Simulation summary

tetragonal Ga$_{2}$Ge [I4/mcm] by GGA-PBEsol -> energy of formation 0.12 eV/atom
Zr2Ga [I4/mcm] by DFT-LDA -> volume 19.2 Å³/atom; vs measured: volume 20.39 Å³/atom (diffraction)
tetragonal AgGaTe$_{2}$ [I-42d] by DFT-LDA -> volume 29.0 Å³/atom; vs measured: volume 29.51 Å³/atom (diffraction)
trigonal HfSiC$_{2}$ [P3m1], -1.6% biaxial strain parallel to (0001) by GGA-PBEsol -> lattice constant a 3.311 Å, lattice constant c 5.410 Å, density 7.456 g/cm³, mean distance to the nearest neighbour 1.940 Å, shortest distance from C to its first shell of neighbours 1.854 Å, longest distance from C to its first shell of neighbours 2.236 Å
Ti [P6/mmm], -0.5% uniaxial strain along [1-100] by DFT-LDA -> volume 15.8 Å³/atom; vs measured: unstrained Ti (P63/mmc): volume 17.66 Å³/atom (diffraction)
rhombohedral Al$_{2}$PN [R3m] by PBE0 -> calculated smallest direct gap 0.870 eV
tetragonal B$_{2}$AsSb [P-4m2], +2.4% biaxial strain parallel to (001) by HSE06@PBE -> calculated band gap 1.01 eV
rock-salt TiC [Fm-3m], -0.5% uniaxial strain along [111] by GGA-PBEsol -> phonon-limited resistivity at 300 K 12.3 μΩ cm; vs measured: unstrained TiC (cubic, Fm-3m): resistivity 52.5 μΩ cm